Calculated properties

Ti3Sn in I4/mmm, (100) surface, 6.0 Å film by DFT (LDA) (remark: doubtful: it includes the strain energy of another functional's geometry) → surface energy 1.9 J/m²
rutile VO$_{2}$, P$_{V}$ defect, 1 in 8 by PBEsol+U → density of states within about 0.4 eV of the Fermi level 0.274 states/eV per atom, spin polarisation near the Fermi level 100 %, net spin moment of the cell 8 μB, largest spin moment on one atom 1.345 μB
ordered CdAl$_{0.5}$In$_{1.5}$O$_{4}$ in R$\bar{3}$m by hybrid DFT (HSE06) → calculated band gap 2.7 eV
TiNbWCo$_{9}$ in Amm2, Ir$_{Co}$ defect (next to 8 Co, 2 Nb and 2 W), 1 in 18 by DFT (LDA) (remark: doubtful: it includes the strain energy of another functional's geometry) → substitution energy -0.1 eV
Pt$_{3}$TeS$_{4}$Se in R3, isolated sheet, 1 layer by rMS-RPBEl (remark: doubtful) → electron affinity 3.7 eV
TiFe$_{3}$Al$_{2}$ in P4/mmm by EAM (force field) → lowest optical phonon at the zone centre (negative if imaginary) 114.9 cm⁻¹
CaRhSi in P4/nmm, (100) surface plane, 14.3 Å film by DFT (LDA) → density of states within about 0.2 eV of the Fermi level 0.578 states/eV per atom
Hf2TaAu in P4/mmm, neutral Au-on-Ta antisite, 32-atom cell, from the pure elements by PET-OMAD-S (machine-learned potential) (remark: doubtful: it relaxed to a cell whose proportions differ from the given one's by over 8%) → defect formation energy -0.6 eV
Ba2Ca3Ag2 in C2/m, (110) surface, 8.4 Å film by rev-vdW-DF2 → surface energy 0.6 J/m²
Cu$_{2}$SnTe$_{3}$ in Imm2, (010) surface plane, 19.3 Å film by hybrid DFT (HSE06) → ionization potential 4.8 eV
B1 YN, Ag$_{Y}$ defect, 1 in 16 by DFT (r2SCAN) (remark: doubtful) → net spin moment of the cell 0.074 μB, largest spin moment on one atom 0.012 μB
AsP$_{3}$ in R3, Va$_{As}$[0] defect, 36-atom cell, P-rich by DFT-PBEsol → defect formation energy 2.1 eV
Heusler TiPd$_{2}$Al in Fm$\bar{3}$m by BEEF-vdW → density of states within about 0.4 eV of the Fermi level 0.796 states/eV per atom
orthorhombic Co$_{2}$Si, Au$_{Co}$ defect (site 2 of 2), 1 in 16 by DFT (r2SCAN) → density of states within about 0.4 eV of the Fermi level 0.554 states/eV per atom, spin polarisation near the Fermi level -29.83 %, net spin moment of the cell 11.35 μB, largest spin moment on one atom 1.222 μB
MoCo5 in P-62m by HSEsol → calculated band gap 0.0 eV
ordered YSc$_{1.5}$In$_{0.5}$N$_{3}$ in Pm, Va$_{Y}$[0] defect (site 1 of 2), 24-atom cell by MVS (remark: doubtful: the moment doesn't fit the electron count, so bands are partly filled on this k-mesh) → net spin moment of the cell 2.706 μB, largest spin moment on one atom 0.357 μB
VRuAg$_{2}$ in P4/nmm by rev-vdW-DF2 (remark: doubtful: it includes the strain energy of another functional's geometry) → energy of formation 0.0 eV per atom
DyHg in Pm-3m by MACE-MPA-0 (machine-learned potential) → volume 26 Å³ per atom [experimental value: volume 24.84 Å³/atom (diffraction)]
Ti$_{2}$AlC MAX phase by MS2 → density of states within about 0.4 eV of the Fermi level 0.388 states/eV per atom
SrMg$_{2}$PtSi in I4mm, Au$_{Pt}$ defect, 1 in 5 by DFT (LDA) → density of states within about 0.4 eV of the Fermi level 0.422 states/eV per atom
La4PdAg3 in P4/mmm, (110) surface, 13.2 Å film by AM05 (remark: doubtful) → density of states within about 0.2 eV of the Fermi level 1.047 states/eV per atom
L10 NiFe in P4/mmm by MS-PBEl → density of states within about 0.4 eV of the Fermi level 0.641 states/eV per atom, spin polarisation near the Fermi level -51.19 %, largest spin moment on one atom 2.798 μB [experimental value: Fe0.5Ni0.5 (alloy, Fm-3m): ordered moment 2.6 μB (for Fe, neutron diffraction and magnetometry)]
Nb3B2 in P4/mbm, Br substituting for B, 1 in 12 by BLYP (remark: doubtful: it includes the strain energy of another functional's geometry) → substitution energy 4.7 eV
Ti$_{2}$SbS in R3m, Va$_{Sb}$[0] defect, 52-atom cell, from the pure elements by SevenNet-0 (machine-learned potential) → defect formation energy 1.2 eV
Mg$_{2}$Sn$_{5}$ in P4/mbm, (101) surface plane, 7.7 Å film by EV93 → density of states within about 0.2 eV of the Fermi level 0.456 states/eV per atom
CaCu$_{4}$Zn$_{2}$ in I4/mmm, (101) surface plane, 7.8 Å film by SOGGA (remark: doubtful: it includes the strain energy of another functional's geometry) → surface energy 1.5 J/m²
AgAl$_{7}$ in P4/mmm, Va$_{Ag}$[0] defect, 32-atom cell, Al-rich by DFT (r2SCAN) → defect formation energy 0.7 eV
VS in P$\bar{6}$m2, In$_{V}$ defect, 1 in 18 by optB86b-vdW (remark: doubtful: it includes the strain energy of another functional's geometry) → substitution energy 4.3 eV
SnSb$_{2}$Te$_{4}$ in R$\bar{3}$m, Mo$_{Sn}$ defect, 1 in 4 by DFT (r2SCAN) (remark: doubtful: it includes the strain energy of another functional's geometry) → substitution energy 1.6 eV
Ta$_{2}$Pt$_{9}$Al in P4/mmm, C$_{i}$[0] defect, 24-atom cell by DFT-PBEsol → density of states within about 0.4 eV of the Fermi level 0.487 states/eV per atom
CaLaAsSe in R3m, (11-20) surface, 10.7 Å film by optB88-vdW → ionization potential 3.8 eV
Ta$_{2}$W in P$\bar{3}$m1 by hybrid DFT (HSE06) (remark: doubtful: it includes the strain energy of another functional's geometry) → energy of formation -0.1 eV per atom